Calculated properties

Within DFT (r2SCAN), sulvanite-type Cu3TaSe4 [P-43m, #215] (remark: without LO-TO splitting) is found to have a highest phonon wavenumber at q = 0 (without LO–TO splitting) of 280 cm⁻¹.

Cd3Hg2Zn2Te7 [R3m, #160] ((0001)-plane biaxial strain: +2.25%, cell clamped out of plane) was studied in DFT (PBE), where its total energy per atom referenced to zero strain equals 8.108 meV atom⁻¹ and its mean in-plane normal stress in the tension-positive convention equals 1.703 GPa.

Sn3N4 [I-43d, #220] was studied in DFT (PBEsol), where its theoretical bandgap energy equals 0.31 eV. In the lab, Sn3N4 (γ, spinel, Fd-3m) shows a band gap of 1.55 eV.

Within MACE-MPA-0 (machine-learned potential), MgTaNbO6 [P-421m] (-2.4% uniaxial strain along [001]) is found to have a total energy per atom referenced to zero strain of 6.982 meV atom⁻¹ and a tension-positive uniaxial stress of -7.961 GPa.

YScIn2N4 [Pmm2, #25] (-0.8% uniaxial strain parallel to [100]) was studied in DFT (PBE), where its total energy per atom referenced to zero strain equals 0.839 meV atom⁻¹ and its tension-positive uniaxial stress equals -2.414 GPa.

Cd2Zn2S3Se [R3m, #160] (+3% strain along [0001], no Poisson relaxation) was studied in Stillinger-Weber (force field), where its total energy per atom referenced to zero strain equals 7.282 meV atom⁻¹ and its tension-positive uniaxial stress equals 3.187 GPa.

Within DFT (PBEsol), CrTiNbN3 [P3m1, #156] ((0001) biaxial strain, ε = -2%) is found to have a cell volume per atom of 9.2 Å³/atom.

ordered Sc0.5In0.5N [C2/m, #12] ((001) biaxial strain, ε = +4.5%) was studied in DFT (PBEsol), where its cell volume per atom equals 12.6 Å³/atom.

A two-dimensional crystal of GeSb2Te4 was studied in DFT (PBE) (remark: doubtful), where its E_vac − E_CBM equals 3.90 eV.

Nb6AlAs [Pm-3, #200] was studied in DFT (PBEsol), where its density of states N(E) averaged over approximately E_F ± 0.2 eV equals 1.225 states/eV per atom.

TaNbCN [P4/mmm, #123] ((001) biaxial strain, ε = -1.2%) was studied in DFT (r2SCAN), where its lattice parameter a equals 3.099 Å, its c-axis lattice parameter equals 4.471 Å, its mass per unit volume equals 11.60 g/cm³, its mean nearest-neighbour (NN) spacing equals 2.191 Å, its minimum first-shell coordination distance d_min of Nb equals 2.191 Å and its maximum first-shell bond length around niobium equals 2.236 Å.

Within PET-OMat-S (machine-learned potential), RbRu2O6 [Fd-3m, #227] is found to have a lowest Γ-point phonon frequency excluding acoustic modes (imaginary reported as negative) of 24.45 cm⁻¹.

SiO2 [Ama2, #40] ((100) biaxial strain, ε = +1%) was studied in MACE-MPA-0 (machine-learned potential), where its cell volume per atom equals 16.2 Å³/atom. When unstrained SiO2 (P3121) is measured, the volume is 12.56 Å³/atom (diffraction).

Within PBE+D3(BJ), PtSSe [C2/m, #12] (-0.5% uniaxial strain parallel to [001]) is found to have a maximum first-shell bond length around sulfur of 2.410 Å and a mean transverse strain ε_trans of 0.220 %.

Within DFT (PBE), NiSi [P63/mmc, #194] is found to have an enthalpy of formation of -0.40 eV atom⁻¹. Experiment gives NiSi (Pnma) a formation enthalpy of -20.6 kcal/mol (298 K).

Within DFT (PBE), K6BiAs [P4/mmm, #123] is found to have a Voigt–Reuss–Hill shear modulus of 6.35 GPa, an E_Hill of 16.31 GPa, a single-crystal elastic constant C11 of 25.76 GPa, a single-crystal elastic constant C12 of 1.03 GPa and a single-crystal elastic constant C13 of 11.12 GPa.

ZrNbSi2 [Immm, #71] was studied in DFT (r2SCAN), where its cell volume per atom equals 16.9 Å³/atom.

Within WC, Ta2O5 [Pbam, #55] is found to have a theoretical minimum direct band gap of 2.895 eV. As measured, Ta2O5 (Amm2) has a band gap of 4.0 eV (powder, diffuse reflectance).

Within MACE-MPA-0 (machine-learned potential), MnTiO3-II is found to have a cell volume per atom of 11.5 Å³/atom. In experiments on MnTiO3 (R-3), the volume is 10.89 Å³/atom (diffraction).

Within DFT (PBEsol), AuBiTe2 [P3m1] is found to have a lattice parameter a of 4.581 Å, a c-axis lattice parameter of 7.805 Å, a mass per unit volume of 7.739 g/cm³ and a mean nearest-neighbour (NN) spacing of 2.802 Å.

ordered MnS0.5Te0.5 [R3m, #160] (under +2.25% shear between [0001] and [11-20]) was studied in SevenNet-l3i5 (machine-learned potential), where its total energy per atom referenced to zero strain equals 0.453 meV atom⁻¹ and its τ equals 0.244 GPa.

fluorite-type CrO2 was studied in DFT (PBE), where its highest spin magnetic moment among all atomic sites equals 2.082 Bohr magnetons and its energy relative to the rutile phase equals 277.1 meV atom⁻¹.

Within r2SCAN+rVV10, ordered GeSe0.5Te0.5 [Pmn21, #31] (under +2.25% shear between [001] and [010]) is found to have an electron effective mass m* of 0.35 m0.

Within vdW-DF2, a sheet of GeS is found to have an E_vac − E_CBM of 3.57 eV.